{"formula": "CaZrBi2", "sg": "R-3m", "xc": "GGA-PBE", "unit-cell parameter a [Å]": 4.302, "lattice parameter c [Å]": 22.65, "theoretical density [g/cm^3]": 7.537, "nearest-neighbor distance averaged over all atoms [Å]": 3.075}
{"formula": "Li4Er4Co7Ni3", "sg": "R-3m", "xc": "GGA-PBE", "unit-cell parameter a [Å]": 4.986, "lattice parameter c [Å]": 35.81}
{"formula": "SnO2", "sg": "P63/mmc", "xc": "r²SCAN", "unit-cell parameter a [Å]": 6.253, "lattice parameter c [Å]": 10.20, "theoretical density [g/cm^3]": 2.898, "nearest-neighbor distance averaged over all atoms [Å]": 1.914, "shortest interatomic distance involving Sn [Å]": 1.914, "lab value": "SnO2 (rutile, P42/mnm): density 6.994 g/cm³"}
{"formula": "ordered In0.25Ga0.625Al0.125N", "sg": "Cm", "xc": "GGA-PBEsol", "unit-cell parameter a [Å]": 21.95, "b-axis length [Å]": 3.250, "lattice parameter c [Å]": 5.654, "theoretical density [g/cm^3]": 6.106, "nearest-neighbor distance averaged over all atoms [Å]": 1.951, "cell angle beta (conventional cell) [deg]": 104.8}
{"formula": "NiCr2Mn2Ge4", "sg": "Cmce", "xc": "GGA-PBE", "unit-cell parameter a [Å]": 5.355, "b-axis length [Å]": 14.25, "lattice parameter c [Å]": 6.761}
{"formula": "Hf3N2O3", "sg": "Cmcm", "case": "-2.25% uniaxial strain along [100]", "xc": "GGA-PBEsol", "unit-cell parameter a [Å]": 3.932, "b-axis length [Å]": 10.57, "lattice parameter c [Å]": 10.57, "theoretical density [g/cm^3]": 9.249, "nearest-neighbor distance averaged over all atoms [Å]": 2.071, "minimum first-shell distance around O [Å]": 2.064}
{"formula": "wurtzite GaAs", "sg": "P63mc", "xc": "r²SCAN", "unit-cell parameter a [Å]": 3.994, "lattice parameter c [Å]": 6.588, "theoretical density [g/cm^3]": 5.277, "nearest-neighbor distance averaged over all atoms [Å]": 2.451, "lab value": "a = 3.989, c = 6.564 Å (powder); GaAs (F-43m): density 5.3 g/cm³ (298 K)"}
{"formula": "marcasite FeS2", "sg": "Pnnm", "case": "-2% biaxial strain in the (001) plane", "xc": "GGA-PBE", "unit-cell parameter a [Å]": 4.348, "b-axis length [Å]": 5.302, "lattice parameter c [Å]": 3.425, "theoretical density [g/cm^3]": 5.045, "nearest-neighbor distance averaged over all atoms [Å]": 2.188, "minimum first-shell distance around S [Å]": 2.188, "lab value": "FeS2 (Pnnm): a = 4.445, b = 5.425, c = 3.386 Å (diffraction, on the paper's own axes); unstrained FeS2 (marcasite, Pnnm): density 4.89 g/cm³"}
{"formula": "ZnCl2", "sg": "Pna21", "xc": "PBE+D3(BJ)", "unit-cell parameter a [Å]": 6.405, "b-axis length [Å]": 7.554, "lattice parameter c [Å]": 6.103, "theoretical density [g/cm^3]": 3.066, "nearest-neighbor distance averaged over all atoms [Å]": 2.284, "shortest interatomic distance involving Zn [Å]": 2.284, "lab value": "a = 6.443, b = 7.693, c = 6.125 Å (X-ray diffraction, on the paper's own axes), density 2.98 g/cm³ (δ, calculated from lattice parameters)"}
{"formula": "Ti3Co3B", "sg": "Fd-3m", "xc": "GGA-PBE", "unit-cell parameter a [Å]": 11.25}
{"formula": "Hg6Si2O7", "case": "isolated sheet, uniaxial strain of -2.4% parallel to the shortest primitive vector", "xc": "GGA-PBE", "unit-cell parameter a [Å]": 5.605, "b-axis length [Å]": 9.864, "nearest-neighbor distance averaged over all atoms [Å]": 1.829, "vertical height h between the lowest and highest atoms [Å]": 4.417, "minimum first-shell distance around Hg [Å]": 2.099, "longest Hg–neighbour distance in the first coordination sphere [Å]": 2.106}
{"formula": "ordered Ge0.25Si0.75", "sg": "R-3m", "xc": "GGA-PBE", "unit-cell parameter a [Å]": 3.911, "lattice parameter c [Å]": 38.32, "theoretical density [g/cm^3]": 3.079, "nearest-neighbor distance averaged over all atoms [Å]": 2.379}
{"formula": "μ-Nb7Co6", "case": "+3% (0001) biaxial strain", "xc": "GGA-PBE", "unit-cell parameter a [Å]": 5.120, "lattice parameter c [Å]": 25.46, "theoretical density [g/cm^3]": 8.652, "nearest-neighbor distance averaged over all atoms [Å]": 2.555, "minimum first-shell distance around Co [Å]": 2.489, "longest Co–neighbour distance in the first coordination sphere [Å]": 3.069}
{"formula": "ordered Ge0.75Si0.25O2", "sg": "C2/m", "case": "-0.8% [001] uniaxial strain", "xc": "r²SCAN", "unit-cell parameter a [Å]": 8.728, "b-axis length [Å]": 5.664, "lattice parameter c [Å]": 4.327, "theoretical density [g/cm^3]": 5.805, "nearest-neighbor distance averaged over all atoms [Å]": 1.822, "minimum first-shell distance around Ge [Å]": 1.853}
{"formula": "Ti8Mo4CN3", "sg": "P-3m1", "case": "at 8 GPa", "xc": "r²SCAN", "unit-cell parameter a [Å]": 2.887, "lattice parameter c [Å]": 28.11, "theoretical density [g/cm^3]": 6.717, "nearest-neighbor distance averaged over all atoms [Å]": 2.255, "minimum first-shell distance around Mo [Å]": 2.835, "longest Mo–neighbour distance in the first coordination sphere [Å]": 2.887}
{"formula": "Bi3SbSeTe5", "sg": "Cm", "xc": "GGA-PBEsol", "unit-cell parameter a [Å]": 20.19, "b-axis length [Å]": 4.306, "lattice parameter c [Å]": 7.470, "theoretical density [g/cm^3]": 7.548, "nearest-neighbor distance averaged over all atoms [Å]": 3.008, "cell angle beta (conventional cell) [deg]": 96.80}
{"formula": "Ga2Al2SiO8", "sg": "Cm", "case": "-0.75% (001) biaxial strain", "xc": "r²SCAN", "unit-cell parameter a [Å]": 11.97, "b-axis length [Å]": 2.879, "lattice parameter c [Å]": 9.203, "theoretical density [g/cm^3]": 4.505, "nearest-neighbor distance averaged over all atoms [Å]": 1.789, "minimum first-shell distance around Ga [Å]": 1.802}
{"formula": "PbCdS2", "sg": "Cm", "case": "at 1 gigapascals", "xc": "r²SCAN+rVV10", "unit-cell parameter a [Å]": 11.64, "b-axis length [Å]": 3.899, "lattice parameter c [Å]": 4.080, "theoretical density [g/cm^3]": 6.881, "nearest-neighbor distance averaged over all atoms [Å]": 2.675, "minimum first-shell distance around Pb [Å]": 2.830}
{"formula": "corundum-type In2O3", "sg": "R-3c", "case": "-1.5% uniaxial strain along [0001]", "xc": "GGA-PBEsol", "unit-cell parameter a [Å]": 5.529, "lattice parameter c [Å]": 14.30, "theoretical density [g/cm^3]": 7.306, "nearest-neighbor distance averaged over all atoms [Å]": 2.126, "minimum first-shell distance around In [Å]": 2.126, "longest In–neighbour distance in the first coordination sphere [Å]": 2.253, "lab value": "unstrained In2O3 (corundum type, R-3c): density 7.31 g/cm³ (calculated from cell); unstrained In2O3 (α, corundum, R-3c): a = 5.487, c = 14.51 Å"}
{"formula": "SnPt3S6Se2", "sg": "P3m1", "xc": "PBE+D3(BJ)", "unit-cell parameter a [Å]": 3.647, "lattice parameter c [Å]": 20.06, "theoretical density [g/cm^3]": 7.575, "nearest-neighbor distance averaged over all atoms [Å]": 2.468}
{"formula": "Mo", "sg": "Fm-3m", "xc": "GGA-PBE", "unit-cell parameter a [Å]": 4.000, "theoretical density [g/cm^3]": 9.959, "nearest-neighbor distance averaged over all atoms [Å]": 2.828, "lab value": "Mo (bcc, Im-3m): density 10.2 g/cm³ (298 K)"}
{"formula": "Li2NbBiO6", "sg": "R3", "xc": "GGA-PBEsol", "unit-cell parameter a [Å]": 5.346, "lattice parameter c [Å]": 14.29, "theoretical density [g/cm^3]": 5.800, "nearest-neighbor distance averaged over all atoms [Å]": 2.015, "minimum first-shell distance around Bi [Å]": 2.071, "longest Bi–neighbour distance in the first coordination sphere [Å]": 2.197}
{"formula": "monoclinic ZrO2", "sg": "P21/c", "case": "-1.5% (001) biaxial strain", "xc": "GGA-PBE", "unit-cell parameter a [Å]": 5.114, "b-axis length [Å]": 5.166, "lattice parameter c [Å]": 5.449, "theoretical density [g/cm^3]": 5.758, "nearest-neighbor distance averaged over all atoms [Å]": 2.073, "minimum first-shell distance around Zr [Å]": 2.034, "lab value": "ZrO2 (P21/c): a = 5.148, b = 5.203, c = 5.316 Å (on the paper's own axes); unstrained ZrO2 (baddeleyite, P21/c): density 5.7 g/cm³ (specific gravity)"}
{"formula": "Zr3CN2", "sg": "P-3m1", "xc": "GGA-PBEsol", "unit-cell parameter a [Å]": 3.254, "lattice parameter c [Å]": 7.943, "theoretical density [g/cm^3]": 7.150, "nearest-neighbor distance averaged over all atoms [Å]": 2.284, "minimum first-shell distance around Zr [Å]": 2.275, "longest Zr–neighbour distance in the first coordination sphere [Å]": 2.328}
{"formula": "Pt4Bi7Sb", "sg": "R3", "case": "+0.8% (0001) biaxial strain", "xc": "GGA-PBEsol", "unit-cell parameter a [Å]": 9.468, "lattice parameter c [Å]": 11.64, "theoretical density [g/cm^3]": 13.04, "nearest-neighbor distance averaged over all atoms [Å]": 2.751, "minimum first-shell distance around Sb [Å]": 2.697, "longest Sb–neighbour distance in the first coordination sphere [Å]": 2.977}
{"formula": "Sr2H2ClBr", "sg": "P4mm", "case": "at 12 GPa", "xc": "GGA-PBEsol", "unit-cell parameter a [Å]": 3.910, "lattice parameter c [Å]": 6.437, "theoretical density [g/cm^3]": 4.939, "nearest-neighbor distance averaged over all atoms [Å]": 2.521, "minimum first-shell distance around H [Å]": 2.319, "longest H–neighbour distance in the first coordination sphere [Å]": 2.322}
{"formula": "MnFePtCo", "sg": "P4mm", "case": "-3% uniaxial strain along [001]", "xc": "GGA-PBEsol", "unit-cell parameter a [Å]": 2.872, "lattice parameter c [Å]": 6.098, "theoretical density [g/cm^3]": 12.04, "nearest-neighbor distance averaged over all atoms [Å]": 2.488, "minimum first-shell distance around Pt [Å]": 2.634, "longest Pt–neighbour distance in the first coordination sphere [Å]": 3.103}
{"formula": "Sc2GaAlO6", "sg": "P-6m2", "xc": "DFT-LDA", "unit-cell parameter a [Å]": 3.226, "lattice parameter c [Å]": 11.50, "theoretical density [g/cm^3]": 4.529, "nearest-neighbor distance averaged over all atoms [Å]": 1.921, "minimum first-shell distance around O [Å]": 1.841, "longest O–neighbour distance in the first coordination sphere [Å]": 2.107}
{"formula": "simple cubic Bi", "xc": "GGA-PBE", "unit-cell parameter a [Å]": 3.275, "theoretical density [g/cm^3]": 9.877, "nearest-neighbor distance averaged over all atoms [Å]": 3.275, "lab value": "Bi (trigonal, R-3m): density 9.75 g/cm³ (298 K)"}
{"formula": "In2B2N3As", "sg": "R3m", "case": "at 1 gigapascals", "xc": "rev-vdW-DF2", "unit-cell parameter a [Å]": 2.885, "lattice parameter c [Å]": 40.73, "theoretical density [g/cm^3]": 6.250, "nearest-neighbor distance averaged over all atoms [Å]": 1.825, "mean distance between the In site and its first-shell neighbors [Å]": 2.118}
{"formula": "VMoS5", "sg": "I4mm", "case": "at 4 gigapascals", "xc": "GGA-PBE", "unit-cell parameter a [Å]": 6.212, "lattice parameter c [Å]": 10.27, "theoretical density [g/cm^3]": 2.574, "nearest-neighbor distance averaged over all atoms [Å]": 2.167, "minimum first-shell distance around S [Å]": 2.093, "longest S–neighbour distance in the first coordination sphere [Å]": 2.274}
{"formula": "KLuHf2O6", "sg": "Amm2", "case": "at 8 gigapascals", "xc": "GGA-PBEsol", "unit-cell parameter a [Å]": 8.064, "b-axis length [Å]": 5.595, "lattice parameter c [Å]": 5.730, "theoretical density [g/cm^3]": 8.570, "nearest-neighbor distance averaged over all atoms [Å]": 2.094, "mean bond length between the Lu site and its 12 nearest neighbours [Å]": 2.720}